fluorite ThO₂ (on the r2SCAN structure) was studied in TASK, where its calculated least direct gap equals 5.85 eV. Experiment gives it a band gap of 5.75 eV.

α-Ta₅Si₃ was studied in GGA-PBE, where its lattice constant a equals 6.557 Å and its lattice constant c equals 11.928 Å. Measurements on it find a = 6.516, c = 11.873 Å (experimental value quoted from Jiang and Junru 1988).

Within GGA-PBE, SnCs₂P₂Se₆ in P2₁/c is found to have a lattice constant a of 10.475 Å, a lattice constant b of 13.430 Å, a lattice constant c of 11.318 Å and a cell angle β of 94.69 degrees.

Within PBE+D3, tetradymite-type Sb₂Te₂Se in R3̄m is found to have a lattice constant a of 4.186 Å and a lattice constant c of 29.442 Å. Experimentally, it has a = 4.178, c = 29.896 Å (rhombohedral tetradymite, 300 K, hexagonal setting, powder XRD).

Within G0W0 from PBE, olivine-type Mg₂GeSe₄ (on the r2SCAN structure) is found to have a calculated band gap of 2.78 eV. Measurements on it find a band gap of 2.02 eV (orthorhombic, single crystal).

Within PBE+D3, AgI in F-43m is found to have a static dielectric constant of 7.0. Measurements on it find a static permittivity of 7 (zinc blende).

Within r2SCANh, antifluorite K₂Se is found to have a formation energy of -1.32 eV per atom. Experimentally, it has a formation enthalpy of -395 kJ/mol, or -1.36 eV/atom (298 K).

rock-salt CsF in Fm-3m was studied in r2SCAN+rVV10, where its calculated least direct gap equals 6.09 eV.

Within r2SCAN+D4, inverse Heusler CoFe₂Si is found to have a magnetic moment of 1.30 μB per atom. When it is measured, the saturation moment per atom is 1.3 μB (polycrystal, 1.8 K, SQUID magnetometry).

calciotantite (Ta₄CaO₁₁) was studied in HSE06+D3, where its lattice constant a equals 6.174 Å and its lattice constant c equals 12.210 Å. When Ta4CaO11 (P6322) is measured, a = 6.217, c = 12.271 Å (diffraction).

Within LAK, Zn₂PN₃ in Cmc2₁ is found to have a formation energy of -0.54 eV per atom.

Within GGA-PBEsol, β-FeNaO₂ is found to have a formation energy of -1.51 eV per atom. In the lab, it shows a formation enthalpy of -698.3 kJ/mol (orthorhombic, 298 K).

Within HSE06+D3, Al₅Co₂ in P6₃/mmc is found to have a spin moment of Co of 0.00 μB.

orthorhombic GaLaO₃ in Pnma was studied in BEEF-vdW, where its bulk modulus equals 148 GPa. In the lab, it shows a bulk modulus of 165 GPa (second-order Birch-Murnaghan fit to published V-P data).

Within BLYP, hexagonal Mn₅Si₃ is found to have a formation energy of -0.13 eV per atom. As measured, Mn5Si3 (P63/mcm) has a formation enthalpy of -200.9 kJ/mol (298 K).

Within TASK, InNd₄SbS₉ in P4₃2₁2 (on the r2SCAN structure) (remark: 4f levels left out) is found to have a calculated band gap of 3.26 eV. When InNd4SbS9 (tetragonal) is measured, the band gap is 2.12 eV.

Within r2SCAN+U, NiO in Fm-3m (remark: without LO-TO splitting) is found to have a highest zone-center phonon of 390 cm⁻¹. When NiO (Fm-3m) is measured, the highest zone-centre phonon is 399 cm⁻¹ (at room temperature, by infrared reflectivity, on a single crystal).

rock-salt RbI in Fm-3m was studied in vdW-DF2, where its lattice constant a equals 7.475 Å. Measurements on it find a = 7.346 Å (NaCl type).

Within PBE0, NaMgF3 in Pnma is found to have a formation energy of -3.38 eV per atom. In experiments on it, the formation enthalpy is -1702 kJ/mol (powder, 298 K, precipitation calorimetry).

rock-salt HfN was studied in revPBE, where its formation energy equals -1.50 eV per atom. When it is measured, the formation enthalpy is -373.6 kJ/mol (298.15 K).

RuO2 in P42/mnm was studied in r2SCAN+D4, where its volume equals 10.4 Å³ per atom. In experiments on it, the volume is 10.46 Å³/atom (diffraction).

Within PBE0, cubic VO is found to have a calculated least direct gap of 4.36 eV.

Within r2SCAN0, Cs2Ba3(P2O7)2 in P212121 is found to have a lattice constant a of 8.981 Å, a lattice constant b of 9.612 Å and a lattice constant c of 18.722 Å. In the lab, it shows a = 9.017, b = 9.606, c = 18.689 Å (296 K, diffraction, on the paper's own axes).

Within PBE0, rutile MgF2 in P42/mnm (remark: of the electrons alone, at long wavelengths) is found to have a refractive index of 1.38 and a birefringence of 0.0122. Measurements on it find a refractive index of 1.378 (rutile) and a size of the birefringence of 0.012 (single crystal, at 589.3 nm).

zircon-type LuPO₄ in I4₁/amd was studied in HSE06+D3, where its calculated least direct gap equals 8.16 eV. When it is measured, the optical gap is 8.6 eV (host exciton creation energy).

cubic BaF₂ in Fm3̄m was studied in r²SCAN, where its isotropic shear modulus equals 25.4 GPa, its isotropic Young's modulus equals 66.8 GPa, its isotropic Poisson's ratio equals 0.317, its elastic constant C11 equals 93.7 GPa, its elastic constant C12 equals 44.3 GPa and its elastic constant C13 equals 44.3 GPa. Experiment gives it a shear modulus of 25 GPa, a Young's modulus of 65.8 GPa, a Poisson's ratio of 0.303 (fluorite, single crystal, 295 K, Hill average of single-crystal constants, ultrasonic pulse), a C11 of 92 GPa (single crystal, 298 K) and a C12 of 42 GPa (300 K).

hexagonal La₂O₃ in P3̄m1 was studied in GGA-PBEsol, where its bulk modulus equals 124 GPa. When it is measured, the bulk modulus is 113 GPa (powder, high-pressure equation of state).

Fe₂BaSe₃ in Pnma was studied in HSEsol, where its spin moment of Fe equals 3.36 μB. When Fe2BaSe3 (Pnma) is measured, the ordered moment is 2.8 μB (orthorhombic Pnma, powder, for Fe, neutron scattering).

Within GGA-PBE, WZnO₄ in P2/c (remark: of the electrons alone, at long wavelengths) is found to have a refractive index of 2.29 and a birefringence of 0.181. In experiments on it, the refractive index is 2.2.

Within r2SCAN+rVV10 with independent particles and HSE06's gap, where absorption reaches 1 per μm, lorandite (TlAsS₂) (on the r2SCAN+rVV10 structure) (remark: by direct transitions alone, 0.21 eV above the indirect gap) is found to have a calculated optical gap of 2.39 eV. Measurements on it find a band gap of 1.8 eV (lorandite).

RbTi2(PO4)3 in R-3c was studied in optB88-vdW, where its bulk modulus equals 118 GPa. Experiment gives RbTi2(PO4)3 (R-3c) a bulk modulus of 104 GPa (R-3c, single crystal, high-pressure single-crystal XRD).

CsCl-type CoHf was studied in HSE, where its volume equals 16.5 Å³ per atom. In the lab, it shows a volume of 15.84 Å³/atom (diffraction).